When HfBaCCl(11-20) surface (R3m, rhombohedral) (5.4 Å film) is calculated with PBE, the work function Φ is 1.96 eV.

We ran rev-vdW-DF2 on an ultrathin sheet of ordered Sn0.5Ge0.5S0.5Se0.5 (Pmc21, orthorhombic) (2 layers) and found that its calculated smallest valence-to-conduction band gap at the same k-point is 1.268 eV.

When a neutral Rh monovacancy (V_{Rh}) in RhAl2 (P4/mmm, tetragonal) (24-atom cell) is calculated with r2SCAN, the mean density of states in a window of roughly ±0.4 eV centred on EF is 0.357 states/eV per atom.

We ran PBE+D3(BJ) on a Bi substitutional on Pt (Bi_{Pt}) (next to 6 Se) in Pt3S2Se4 (P-3m1, trigonal) (1 in 12) and found that its a-axis length is 3.717 angstrom, its c-axis lattice parameter is 14.74 angstrom, its average of the 6 shortest interatomic distances from the doping site is 2.784 angstrom and its atomic volume change ΔΩ/Ω0 is 3.418 %.

When an ultrathin sheet of germanium telluride (Ibam, orthorhombic) (2 layers) is calculated with rev-vdW-DF2, the E_vac − E_CBM is 4.81 eV. In experiments on GeTe (R3m), the electron affinity is 4.2 eV (2e+20 carriers per cm³, from Al-Al2O3-GeTe junction, tunnelling).

When tetragonal silicon disulfide(110) surface (I-42d, tetragonal) (10.0 Å film) is calculated with HSE06@PBE, the calculated bandgap is 3.57 eV.

We ran r2SCAN+D3(BJ) on neutral H in an interstitial position (H_{i}) in SnTaS4 (P-3m1, trigonal) (24-atom cell) and found that its displacement d_max of the most displaced host atom is 0.210 angstrom.

We ran PBEsol on K2BiPb3 (R-3m) (remark: doubtful: the k-mesh, or the interpolation on it, may be too coarse) and found that its mean density of states in a window of roughly ±0.4 eV centred on EF is 0.429 states/eV per atom and its mixing energy relative to KBi2 and KPb2 in the Fd-3m structure is -1.972 meV atom⁻¹.

We ran PBE on a neutral Fe-on-S antisite in marcasite FeS2 (Pnnm) (under +2% of biaxial strain in the (001) plane, 24-atom cell) and found that its average outward movement of the atoms coordinating the defect site is 0.013 angstrom and its displacement d_max of the most displaced host atom is 0.048 angstrom.

We ran PBEsol on NiPtIr2Si4 (Pm, monoclinic) (remark: doubtful: it includes the strain energy of another functional's geometry) and found that its formation enthalpy is -0.70 eV/atom.

We ran PBEsol on NbPSe (Immm) and found that its formation enthalpy is -0.83 eV/atom.

We ran HSE06 on Fe substituting for Sn (next to 3 S and 3 Se) in a sheet of Sn3S2Se4 (1 in 9) and found that its calculated energy separation between the highest filled and lowest empty states is 1.399 eV, its net magnetic moment of the simulation cell (spin only) is 2 μB and its highest spin magnetic moment among all atomic sites is 2.638 μB.

When zinc-blende GaSb (F-43m) is calculated with r2SCAN, the a-axis length is 6.133 angstrom, the ρ_calc is 5.514 g/cm3, the average nearest-neighbor distance is 2.656 angstrom and the min. internuclear distance is 2.656 angstrom. Experiment gives it a = 6.1 Å (300 K) and a density of 5.61 g/cm³ (cubic).

When a neutral Si monovacancy (V_{Si}) (site 2 of 8) in Pt7TiSi8 (Pm, monoclinic) (32-atom cell) is calculated with r2SCAN, the average outward movement of the atoms coordinating the defect site is 0.008 angstrom and the displacement d_max of the most displaced host atom is 0.144 angstrom.

We ran SevenNet-l3i5 (machine-learned potential) on InAlO3 (R3c) and found that its elastic stiffness coefficient c44 is 83.17 GPa.

When Ca2MgPbGe2 (P-4m2) is calculated with SevenNet-l3i5 (machine-learned potential), the mixing energy relative to CaMgGe and CaPbGe in the F-43m structure is -2.758 meV atom⁻¹.

When Sc3BiO6 (R3) is calculated with SCAN, the formation enthalpy is -3.20 eV/atom.

We ran PBEsol on TaCd3 (P4/mmm) (under +0.5% of biaxial strain in the (001) plane) and found that its a-axis length is 4.237 angstrom and its c-axis lattice parameter is 4.195 angstrom.

We ran PW91 on TlSe-type thallium indium ditelluride(101) surface (I4/mcm, tetragonal) (8.1 Å film) and found that its VBM depth below vacuum is 4.59 eV.

We ran PBEsol on rock salt rubidium fluoride and found that its atomic volume is 22.1 Å³/atom. In the lab, RbF (Fm-3m) shows a volume of 22.43 Å³/atom (diffraction).

We ran PBEsol on NbWO4(010) surface (Cmmm, orthorhombic) (3.5 Å film) and found that its surface formation energy is 1.45 J/m².

When ordered Ge0.5Si0.5O2(110) surface (C2221, orthorhombic) (10.0 Å film) is calculated with r2SCAN, the surface formation energy is 1.27 J/m².

We ran PBEsol on MgSiN2 (R-3m) and found that its atomic volume is 8.4 Å³/atom.

When the (110) surface of Pb5Se4Te (C2/m) (8.2 Å film) is calculated with PBEsol, the E_vac − E_CBM is 3.77 eV.